First-principles data

Task: estimate the SevenNet-0 (machine-learned potential) result for TlUF6 (R-3).
Answer: volume 18.9 Å³ per atom

Q: What does PBEsol give for PdNiCuSn (#47)?
A: The energy of formation is -0.26 eV per atom.

Q: What does r²SCAN give for Hf5Ru3 (#123) (with the lattice vectors of Ti5Ru3)?
A: The bulk modulus is 333 GPa.

Task: estimate the r²SCAN result for Ti2NbRuN4 (#187).
Answer: volume 10.1 Å³ per atom

Task: estimate the r²SCAN result for Ti4RuCo4Ni (#123).
Answer: energy of formation -0.30 eV per atom

Task: estimate the MACE-MPA-0 (machine-learned potential) result for alpha-SrSiO3 (C2/c).
Answer: volume 15.5 Å³ per atom
In experiments on it, the volume is 14.92 Å³/atom (293 K, diffraction).

Q: What does mBEEF give for FeCu3C6N6 (#162) (remark: doubtful: it includes the strain energy of another functional's geometry)?
A: The energy of formation is 0.26 eV per atom.

Task: estimate the r²SCAN result for Mn3Co4Ga (#141).
Answer: computed band gap 0.00 eV